We ran DFT (PBEsol) on fluorite-type PtGa2 (Fm-3m) and found that its unit-cell edge length a is 5.917 Å, its ρ is 10.72 g/cm³, its mean NN distance is 2.562 Å and its average nearest-neighbor distance around Ga (CN = 4) is 2.562 Å. When it is measured, a = 5.91 Å (C1 (fluorite or antifluorite type)).
We ran r2SCAN meta-GGA on an As_Se center in pyrite-type PdSe2 (1 in 16) and found that its unit-cell edge length a is 6.225 Å, its ⟨dNN⟩ (dopant site, 4-fold coordination) is 2.512 Å and its ΔV_atom/V_atom is -0.580 %.
We ran r2SCAN meta-GGA on a Na_K center in Hf2 K1 La1 O6 (I-42m) (1 in 4) and found that its unit-cell edge length a is 5.691 Å, its c is 8.294 Å, its ⟨dNN⟩ (dopant site, 20-fold coordination) is 3.128 Å and its ΔV_atom/V_atom is -0.571 %.
When a 2D sheet of Mo1 S2 is calculated with DFT (PBEsol), the unit-cell edge length a is 3.140 Å and the height difference Δz between the highest and lowest atoms is 3.119 Å.
When Ge1 S1 Sn1 Te1 (R3m) is calculated with DFT (PBE), the unit-cell edge length a is 4.173 Å, the c is 21.50 Å, the ρ is 5.395 g/cm³, the mean NN distance is 2.804 Å and the shortest nearest-neighbor distance is 2.757 Å.
When W substituting for Mo (site 2 of 2) in MoN (P63/mmc) (1 in 16) is calculated with DFT (PBE), the unit-cell edge length a is 2.861 Å, the c is 11.42 Å, the ⟨dNN⟩ (dopant site, 6-fold coordination) is 2.205 Å and the ΔV_atom/V_atom is 0.105 %.
We ran PBE+D3(BJ) on Cu1 O2 Sn1 (P4mm) and found that its unit-cell edge length a is 3.862 Å.
When Ga3 Zr1 (I4/mmm) is calculated with DFT (PBEsol), the unit-cell edge length a is 3.867 Å and the c is 9.045 Å. When Ga3 Zr1 (I4/mmm) is measured, a = 3.971, c = 8.729 Å (diffraction).